HSE06 run on InGa3PSb2As in #25, uniaxial [001] strain of -3% finished: a-axis lattice constant = 4.266 Å, b-axis length = 8.488 Å, c lattice constant = 5.795 Å, D_calc = 5.329 g/cc, mean nearest-neighbour distance = 2.507 Å, shortest center-to-vertex distance in the P coordination polyhedron = 2.424 Å
PBEsol run on Cs2AgAs in #63, ε_biax = +1.5% in the (001) plane finished: atomic volume = 35.6 Å³ per atom
HSE03 run on PbSnSSe in #166 (remark: doubtful: the gap is so narrow that the bands may be crossed or inverted) finished: theoretical Eg (direct) = 0.122 eV
LDA run on Y3InSc4Te4 in #107 finished: DOS within ~0.4 eV of EF = 0.941 states/eV per atom
r2SCAN+D4 run on CaCdZn2S4 in #38, uniaxial [100] strain of +1.5% finished: relative permittivity εr (electronic contribution, averaged over directions) = 5.011, mean long-wavelength refractive index = 2.239
PBEsol run on SrSnZnSb2 in #36, with the lattice vectors of BaSnZnSb2 finished: lowest zone-center optical phonon frequency (negative if imaginary) = 33.71 cm⁻¹
r2SCAN run on RbNaTeCl6 in #149 (remark: without LO-TO splitting) finished: top zone-centre optical mode = 278 cm⁻¹
WC run on Hf2NiAu in #99, with the lattice vectors of Ti2NiAu finished: DOS within ~0.2 eV of EF = 0.521 states/eV per atom, mean Fermi speed = 4.401 10⁵ m/s
MACE-MPA-0+D3(BJ) (machine-learned potential) run on Sr3GeO in #74 finished: ΔHf = -1.57 eV/atom
HSE06 run on ZrMo2VSi4 in Pmm2 finished: DOS within ~0.2 eV of EF = 0.436 states/eV per atom
WC run on SrIn5 in P6/mmm finished: DOS within ~0.2 eV of EF = 0.484 states/eV per atom
r2SCAN run on V5Pd in #65, uniaxial [001] strain of -2.25% finished: theoretical energy gap = 0.00 eV
r2SCAN run on In2SbBi in #122 finished: D_calc = 6.310 g/cc, mean nearest-neighbour distance = 2.866 Å, a-axis lattice constant = 6.659 Å, c lattice constant = 13.30 Å, avg. NN distance at the In site (4 neighbors) = 2.883 Å
LDA run on Cs2SbOCl5 in I4mm (remark: doubtful: it includes the strain energy of another functional's geometry) finished: ΔHf = -1.54 eV/atom
r2SCAN run on Na2GeBr4 in #65, with the lattice vectors of Na2SnBr4 (remark: without LO-TO splitting) finished: top zone-centre optical mode = 189 cm⁻¹
PBEsol run on NaYO2 in #160 finished: theoretical energy gap = 3.92 eV
PBEsol run on Sc6Os3RuAu2 in I4mm finished: DOS within ~0.4 eV of EF = 0.439 states/eV per atom, Voigt–Reuss–Hill shear modulus = 70.03 GPa, Hill Young's modulus EH = 182.3 GPa, highest Γ-point phonon frequency of the simulation cell = 331.4 cm⁻¹, mixing energy relative to Sc3Ru2Au and Sc3Os2Au in the P4/mmm structure = -1.179 meV per atom, Poisson's ratio (Voigt–Reuss–Hill average) = 0.302
PET-OMat-S (machine-learned potential) run on BiSbV2O8 in #3, ε_biax = +3% in the (100) plane finished: E(ε) − E(0) = 3.119 meV per atom, mean biaxial stress (tension positive) = 0.832 GPa
HSE06 run on Ti2Si5C7 in #160 finished: a-axis lattice constant = 3.136 Å, c lattice constant = 54.41 Å, D_calc = 3.442 g/cc, mean nearest-neighbour distance = 1.904 Å
PET-OMat-S (machine-learned potential) run on TiNbSi2As2 in #99 (remark: without LO-TO splitting) finished: top zone-centre optical mode = 374 cm⁻¹
PBEsol run on TaRuCo in P63/mmc finished: ΔHf = -0.30 eV/atom
LDA run on K2H2S in #139 finished: atomic volume = 18.4 Å³ per atom
PBEsol run on TaSi2C3 in I-4m2 finished: lowest zone-center optical phonon frequency (negative if imaginary) = 146.1 cm⁻¹, ρph(300 K) in the ab plane = 49.40 micro-ohm cm, phonon resistivity ρph parallel to c at room temperature = 141.4 micro-ohm cm, e-ph coupling constant = 0.717, electron mean free path at room temperature = 3.012 nm
HSE06 run on Ag2CuAl in P4mm finished: atomic volume = 15.5 Å³ per atom
r2SCAN+rVV10 run on 2H-WSe2 finished: theoretical Eg (direct) = 1.599 eV; vs experiment: smallest direct gap = 1.73 eV (2H)
r2SCAN run on CaAu2Si in #166, with the lattice vectors of CaCu2Si finished: DOS within ~0.2 eV of EF = 0.361 states/eV per atom, mean Fermi speed = 8.767 10⁵ m/s, ħω_p (directional average) = 7.207 eV, bare in-plane plasma frequency ωp,ab = 8.509 eV, unscreened plasma frequency along c = 3.317 eV, direction-averaged resistivity scaling figure of merit (ρ0λ) = 9.623 10⁻¹⁶ Ω m²
HSE06 run on Zr8AlIn in #83 finished: lowest zone-center optical phonon frequency (negative if imaginary) = 97.99 cm⁻¹
PET-OMat-S (machine-learned potential) run on Ba2Li2CoO2Se2 in #139 (remark: doubtful: it relaxed to a cell whose proportions differ from the given one's by over 8%) finished: atomic volume = 19.7 Å³ per atom
r2SCAN+SOC run on Li7TaO6 in #146, ε_biax = -1.5% in the (11-20) plane finished: atomic volume = 9.0 Å³ per atom
PBEsol run on CaYAgGa in #216 finished: Debye temperature derived from elastic moduli = 264.4 K
LDA run on Pd3Sn in #139, with the lattice vectors of Ni3Sn finished: theoretical energy gap = 0.00 eV
r2SCAN run on wurtzite GaP in #186, ε_biax = +0.75% in the (10-10) plane finished: c lattice constant = 6.384 Å, D_calc = 4.082 g/cc, mean nearest-neighbour distance = 2.361 Å, shortest center-to-vertex distance in the Ga coordination polyhedron = 2.361 Å, d_max from Ga to its first coordination shell = 2.382 Å, strain component in the direction normal to (10-10) = -0.376 %; vs experiment: GaP (P63mc): a = 3.842, c = 6.335 Å (nanostructure, synchrotron X-ray diffraction); unstrained GaP (zinc blende, F-43m): density = 4.138 g/cm³